Ga2HgCoSr (space group P4/mmm)
functional: LDA
reflectance at 589 nm: 54.48 %
extinction coefficient at 589 nm: 3.134
refractive index at 193 nm: 0.991
extinction coefficient at 193 nm: 1.871

CsAsCl6 (space group F-43m)
functional: PBEsol
mean electron mass: 0.72 electron masses

L10 FeNi (space group P4/mmm)
functional: EAM (force field)
volume: 10 Å³ per atom
experimental value: volume = 11.49 Å³/atom (diffraction)

Ni2VGe (space group P21/m)
functional: SevenNet-l3i5 (machine-learned potential)
volume: 12 Å³ per atom